According to MVS, BAl4PSb2As2 [Pm] has a reciprocal of the direction-averaged inverse hole effective mass of 0.239 m0.

At the r2SCAN meta-GGA level, ScPdSi [P31m] shows a cell parameter a of 6.565 Å and a lattice parameter c of 3.942 Å.

At the r2SCAN meta-GGA level, Zn substituting for In in PdNiIn4 [Fmmm] (1 in 16) shows an energy of substitution of 0.19 eV.

According to HISS, a (100)-oriented surface of MgAgZn2 [I-4m2] (film thickness 6.1 Å) (remark: doubtful: it includes the strain energy of another functional's geometry) has a surface energy per unit area of 0.91 J/m2.

According to HSE06 hybrid DFT, a neutral Ti vacancy (site 4 of 4) in Ti7CN6 [C2/m] (42-atom cell, from the pure elements) (remark: doubtful: it includes the strain energy of another functional's geometry) has a ΔEf of 2.95 eV.

At the r2SCAN+D3(BJ)-ATM+SOC level, Zr6AgIn [Pm-3] shows a density of states within about 0.4 eV of the Fermi energy of 0.913 states/eV per atom.

According to HSE06 hybrid DFT, MgYZn4 [P6/mmm] has a density of states within about 0.4 eV of the Fermi energy of 0.406 states/eV per atom.

At the PBEsol+DMFT level, H substituting for N (next to 5 Sc and 1 Ti) in Sc3TiN4 [Cmmm] (1 in 16) shows a maximum dynamically screened moment of a d shell in the paramagnetic state of 0.077 Bohr magnetons and a max. d-shell μ_inst of 1.395 Bohr magnetons.

At the r2SCAN meta-GGA level, a (100)-oriented surface of Y2ScTe2 [P4/mbm] (film thickness 12.0 Å) shows a workfunction of 3.48 eV.

At the HSEsol level, the Mo_Nb defect (next to 1 C and 4 N) in AlNbCN [P3m1] (substituted fraction x = 1/12) shows a density of states within about 0.4 eV of the Fermi energy of 0.129 states/eV per atom.

At the HSE06 hybrid DFT level, Sr2MnPt3Si4 [P-4m2] (remark: doubtful) shows a formation energy per atom of -0.85 eV/atom.

According to HSE06 hybrid DFT, the neutral V_Sb defect (next to 1 Al and 3 In) in In3AlSb4 [C2] (calculated in a cell of 48 atoms) has a computed energy gap between occupied and unoccupied states of 0.000 eV.

At the BEEF-vdW level, Sc4ZrRh5 [P4/mmm] shows a computed band gap of 0.00 eV.

At the r2SCAN+rVV10 level, the Fe_Pt defect in RhPtSi [F-43m] (substituted fraction x = 1/8) shows an energy of substitution of 1.61 eV.

At the GGA-PBEsol level, BaAgInP2 [C2/m] shows a V/N of 25.5 A^3/atom.

According to HSE06 hybrid DFT, the (100) surface of GaAl4As5 [I-4m2] (4.0 Å film) has a computed band gap of 2.56 eV.

At the r2SCAN meta-GGA level, HfTaSi [P4/nmm] shows a V/N of 17.7 A^3/atom.

According to r2SCAN+SOC, a neutral Ge vacancy (site 3 of 3) in SnGe5Te6 [Pm] (24-atom cell, from the pure elements) (remark: doubtful: it includes the strain energy of another functional's geometry) has a ΔEf of 0.35 eV.

At the r2SCAN+rVV10 level, the neutral V_Pd defect (site 1 of 5) in CrPd12Bi3 [P4/mmm] (calculated in a cell of 32 atoms) shows a density of states within about 0.4 eV of the Fermi energy of 0.575 states/eV per atom, a spin polarization P close to the Fermi level of 28.83 %, a total magnetization of the cell of 8.245 Bohr magnetons and a maximum site-projected spin moment of 3.589 Bohr magnetons.

At the PBEsol+D3(BJ) level, Hg2Sb12Se7Te14 [R3] (distant dopant pair) (remark: doubtful: it includes the strain energy of another functional's geometry) shows a pair binding energy (negative = bound) of -0.078 eV.

At the r2SCAN meta-GGA level, wolframite-type NiMoO4 [P2/c] (remark: not the ground state) shows a maximum site-projected spin moment of 1.649 Bohr magnetons. Experiment gives NiMoO4 (C2/m) an ordered moment of 1.62 μB (for Ni, 1.5 K, neutron powder diffraction).

At the r2SCAN meta-GGA level, Ti3Mo3Al2 [R32] shows a formation energy per atom of -0.29 eV/atom.

According to PET-OMat-S (machine-learned potential), the P_N defect in CrNbCN [P4/mmm] (substituted fraction x = 1/8) has an energy of substitution of 1.71 eV.

According to HISS, a (100)-oriented film of Ti5Sn (ca. 8 Å thick, outermost titanium exchanged for niobium) has a workfunction of 4.64 eV.